Within hybrid DFT (HSE06), triclinic O26 Sc3 Y1 Zr10 (space group P-1) is found to have a calculated band gap Eg of 5.3 eV. TbRu2Si2 (space group I4/mmm) was studied in DFT (r2SCAN), where its density ρ equals 8.36 g/cm^3, its decomposition energy ΔEd (compound minus competing phases) equals -176 meV atom⁻¹ and its D(EF) equals 0.42 per eV per atom. Within r²SCAN+rVV10, a (001) slab of tetragonal Ba1 Sb1 Sr1 (space group I4/mmm) is found to have a specific surface energy of 0.4 J/m^2. Within r²SCAN+U, triclinic K2 Mo1 O9 Si3 (space group P-1) is found to have a calculated minimum direct energy gap of 1.72 eV. Within r²SCAN+rVV10, orthorhombic F1 I13 Nb6 (space group Cmc21) is found to have an average volume per atom of 34 Å^3/atom. When MgGa2Se4 (I-4) is measured, the band gap is 2.96 eV (defect chalcopyrite-like, tetragonal, powder, 300 K, UV-Vis-NIR diffuse reflectance). tetragonal magnesium gallium selenide (space group I-4) was studied in hybrid DFT (HSE06), where its calculated minimum direct energy gap equals 2.91 eV and its calculated band-gap energy (incl. SOC) equals 2.77 eV. Within DFT (r2SCAN), trigonal Ru3 Sb1 Ti2 (space group P-3m1) is found to have an average volume per atom of 15 Å^3/atom. Experiment gives CdCl2 (R-3m) a band gap of 6.4 eV (single crystal, near-normal-incidence reflectance). Within evGW0 from r²SCAN, rhombohedral cadmium(II) chloride (space group R-3m) is found to have a smallest direct gap from eigenvalue self-consistent GW0 of 6.41 eV. Within DFT (r2SCAN), hexagonal Co1 Sc1 Si1 (space group P-62m) is found to have a density ρ of 4.93 g/cm^3, a decomposition energy ΔEd (compound minus competing phases) of 85 meV atom⁻¹ and a D(EF) of 0.29 per eV per atom. Within DFT (r2SCAN), a He interstitial (He_i) in monoclinic Ir5 Pt2 Sb3 Sn4 Ta6 (space group C2) is found to have a total magnetic moment of the cell with one extra He atom relative to the pristine cell of 0.00 Bohr magnetons. rhombohedral Hf2 N3 Sn4 Ti3 (space group R3m) was studied in DFT (r2SCAN), where its magnetic moment per atom equals 0.0 μB/atom. orthorhombic Ca1 O6 Pb1 Sn2 (space group Pmc21) was studied in hybrid DFT (HSE06), where its average volume per atom equals 13 Å^3/atom. Within DFT (r2SCAN), Hf3Os2Sb2 (space group I4/mmm) is found to have an average volume per atom of 22 Å^3/atom. Within DFT (r2SCAN), monoclinic Hf4 N8 Y3 (space group C2/m) is found to have a formation energy per atom of -1.9 eV/atom. triclinic Ir1 La8 Mo1 Nb7 O48 Ti7 (space group P1) was studied in r²SCANh, where its calculated band-gap energy (incl. SOC) equals 1.45 eV, its density ρ equals 5.79 g/cm^3 and its decomposition energy ΔEd (compound minus competing phases) equals 15 meV atom⁻¹. Within DFT (r2SCAN), a (0001) slab of trigonal Ba4 Ir9 O27 (space group P-3m1) is found to have a r²SCAN adsorption energy E_ads of molecularly adsorbed H2 of -0.08 eV. rhombohedral In6 O12 W1 (space group R-3) was studied in evGW0 from r²SCAN, where its smallest direct gap from eigenvalue self-consistent GW0 equals 4.08 eV. Within DFT (r2SCAN), the (100) surface of KBeVO4 (space group I-4) is found to have a specific surface energy of 0.6 J/m^2. AuTaO3 (space group C2/m) was studied in HSE06 with spin-orbit coupling, where its calculated band gap Eg equals 2.5 eV. monoclinic C6 Ga3 Zr8 (space group P2/m) was studied in DFT (r2SCAN), where its average volume per atom equals 15 Å^3/atom. trigonal Ga3 Ni2 (space group P-3m1) was studied in DFT (r2SCAN), where its G equals 60 GPa and its elastic modulus equals 157 GPa. Within DFT (r2SCAN), Nd8V7SiO32 (space group I222) is found to have a formation energy per atom of -3.2 eV/atom. A neutral Si vacancy defect (VSi) in alpha-ThSi2-type lanthanum disilicide (space group I41/amd) was studied in DFT (r2SCAN), where its formation energy of a vacancy of the most electronegative species equals 0.39 eV and its vacancy-induced change in total magnetic moment equals 0.00 Bohr magnetons. CuRu2O6 (space group P321) was studied in DFT (r2SCAN) (remark: the magnetic order is undecided), where its magnetic moment per atom equals 0.1 μB/atom. trigonal F6 Hg2 Ni1 (space group P-3) (ion: F, by: vacancy, directions: 1) was studied in r²SCAN+U+rVV10 (on a learned potential's structures, which DFT didn't relax again where its forces were small, with any size correction from that potential's own relaxations), where its activation energy for fluorine migration by the vacancy mechanism along the most favourable path equals 0.27 eV. Within hybrid DFT (HSE06), rhombohedral N3 Sc1 W1 (space group R3c) is found to have a calculated band gap Eg of 2.4 eV. Within hybrid DFT (HSE06), tetragonal Be1 Mg1 P4 Si2 (space group I-4) is found to have a calculated band gap Eg of 2.0 eV. monoclinic Ce1 O8 Th3 (space group C2/m) (ion: Cu, by: interstitial, directions: 1) was studied in r²SCAN (on a learned potential's structures, which DFT didn't relax again where its forces were small, with any size correction from that potential's own relaxations), where its interstitial Cu migration barrier along the lowest-energy path equals 3.01 eV. Within DFT (r2SCAN), BaCa7Cu8N8 (space group I-4m2) is found to have a magnetic moment per atom of 0.0 μB/atom. Within DFT (r2SCAN), orthorhombic Cs1 Nb3 O8 (space group Cmcm) is found to have a magnetic moment per atom of 0.0 μB/atom. Within r²SCAN+rVV10, triclinic Rb2UO2Cl4·2H2O (space group P-1) is found to have a density ρ of 3.60 g/cm^3, a decomposition energy ΔEd (compound minus competing phases) of 1 meV atom⁻¹ and a cohesive energy of the solid of 4.20 eV/atom. trigonal B3 Cs2 N3 O1 (space group P321) was studied in DFT (r2SCAN), where its density ρ equals 3.52 g/cm^3, its decomposition energy ΔEd (compound minus competing phases) equals 77 meV atom⁻¹ and its cohesive energy of the solid equals 5.41 eV/atom.